1. Mn3 O8 V1 (Pmmm): DFT-PBE mean atomic volume 10 Å^3/atom
2. ZrS2 (P-3m1): PBE+D3(BJ) mean atomic volume 22 Å^3/atom
3. Li2 N1 Pb1 Sb1 (P4/mmm): DFT-PBE average DOS within approximately ±0.2 eV of the Fermi level 0.653 states/eV per atom
4. GeSi5N8 (Pm), -0.75% biaxial strain in the (001) plane: GFN1-xTB (tight binding) mean atomic volume 11 Å^3/atom
5. Al4Se3S (P3m1): PET-MAD-S 1.6+D3(BJ) (machine-learned potential) elastic constant C44 7.38 GPa
6. N5 Nb2 Ru2 Zr1 (Imm2): DFT-PBE ΔE_f -0.5 eV atom⁻¹
7. Ge1 Mg2 O6 Ti1 (R3), +1% uniaxial strain parallel to [0001]: MACE-MPA-0+D3(BJ) (machine-learned potential) strain-induced change in total energy 0.745 meV/atom, uniaxial normal stress (compression negative) 2.323 GPa
8. Zr2TiSiO8 (Cmmm): DFT-PBE harmonic mean of the directional hole effective masses 1.980 m_0, G_VRH 109.5 GPa, polycrystalline Young's modulus (Hill) 280.9 GPa
9. Nb1 P1 (P-6m2), using the MoP cell parameters: DFT (r2SCAN) average DOS within approximately ±0.2 eV of the Fermi level 0.233 states/eV per atom, ⟨v_F⟩ 3.956 10⁵ m/s
10. La1 Ru3 Si2 (P6/mmm): revTPSS average DOS within approximately ±0.2 eV of the Fermi level 0.897 states/eV per atom
11. Nb1 O9 Sr3 Ti2 (P4/mmm): DFT (r2SCAN) (remark: doubtful) average DOS within approximately ±0.4 eV of the Fermi level 0.184 states/eV per atom
12. RbVWO6 (Ima2): PBE+U a-axis lattice constant 7.067 Å, unit-cell edge length b 10.36 Å, unit-cell parameter c 7.346 Å
13. O5 Si1 Zn3 (R3m): SevenNet-l3i5 (machine-learned potential) (remark: without LO-TO splitting) highest phonon wavenumber at q = 0 (without LO–TO splitting) 998 cm⁻¹
14. Li1 P1 Se2 (Cm): DFT (LDA) mean atomic volume 19 Å^3/atom
15. Cu1 Ge2 Sr1 Zn1 (I-4m2), +0.75% isotropic strain within the (001) plane: r2SCAN+rVV10 average DOS within approximately ±0.2 eV of the Fermi level 0.220 states/eV per atom
16. TiW (Cmmm), +3.6% uniaxial strain along [001], other dimensions held: EAM (force field) lowest q = 0 optical phonon frequency ν_opt (minus sign if imaginary) 79.82 cm⁻¹
17. KAgO (I4/mmm): DFT-PBE (remark: doubtful) harmonic mean of the directional hole effective masses 3.219 m_0
18. LiAg7O4 (R-3m): DFT-PBE harmonic mean of the directional hole effective masses 0.529 m_0
19. body-centered cubic Mo: rSCAN average DOS within approximately ±0.2 eV of the Fermi level 0.573 states/eV per atom, ⟨v_F⟩ 8.371 10⁵ m/s, G_VRH 125.7 GPa, polycrystalline Young's modulus (Hill) 327.4 GPa, elastic constant C11 495.7 GPa, elastic constant C12 165.4 GPa [expt.: shear modulus 122 GPa (bcc), Young's modulus 329 GPa (wire), C11 460 GPa (single crystal, 293 K, ultrasonic), C12 163 GPa (body-centered cubic, quoted earlier experiment)]
20. Al2 Ga2 N5 Sc1 (R3m): PET-OMAD-S (machine-learned potential) mean atomic volume 12 Å^3/atom
21. ordered HgSe0.5Te0.5 (R3m), using the Cd2SeTe cell parameters: PBE+D4 calculated band-gap energy 0.0 eV
22. Al1 Nb1 O4 (P2/c): WC mean atomic volume 10 Å^3/atom
23. ordered Ta0.5Nb0.5 (Cmmm): DFT-PBE density of states at the Fermi level 1.426 states/eV per atom, ⟨v_F⟩ 5.339 10⁵ m/s, G_VRH 51.98 GPa, polycrystalline Young's modulus (Hill) 142.4 GPa, isotropic Poisson ratio (VRH) 0.370, polycrystalline longitudinal elastic wave velocity v_l 4.495 km s⁻¹
24. Cl6 Pb1 Sn1 (R3): PBE+D3 harmonic mean of the directional hole effective masses 2.289 m_0, G_VRH 4.81 GPa, polycrystalline Young's modulus (Hill) 12.81 GPa, elastic constant C11 21.44 GPa, elastic constant C12 13.56 GPa